- PbCdZn2Se4 (No. 156): DFT-HSE06 theoretical band gap E_g 1.69 eV
- Ba2BiNbO6 (No. 87): optB88-vdW theoretical band gap E_g 2.30 eV; vs measured: Ba2BiNbO6 (double perovskite, R-3): band gap 2.8 eV (film, 300 K, UV-vis-NIR absorption)
- W3TaSi8 (No. 65): DFT-r2SCAN theoretical band gap E_g 0.00 eV
- TaW3Se8 (No. 187): DFT-r2SCAN theoretical band gap E_g 0.00 eV
- Cr3Hf2Ta3C8 (No. 10): DFT-r2SCAN theoretical band gap E_g 0.00 eV
- Mg2Ga6N (No. 225): DFT-HSE06 theoretical band gap E_g 0.00 eV
- La2CdO4 (Cmce): DFT-r2SCAN theoretical band gap E_g 2.38 eV
- MgZrPt4Ga2 (No. 38), +3% biaxial strain parallel to (001), zero out-of-plane strain: DFT-r2SCAN theoretical band gap E_g 0.00 eV
- RbCoC4O4 (I-4): DFT-HSE06 theoretical band gap E_g 5.05 eV
- IrSeBr (No. 59), 3 GPa: rVV10 theoretical band gap E_g 0.00 eV
- TiSnSSe3 (Cm), -1% biaxial strain in the (100) plane: HSE06+D3(BJ) theoretical band gap E_g 0.00 eV
- W2TiMoS8 (No. 25): DFT-HSE06 theoretical band gap E_g 0.00 eV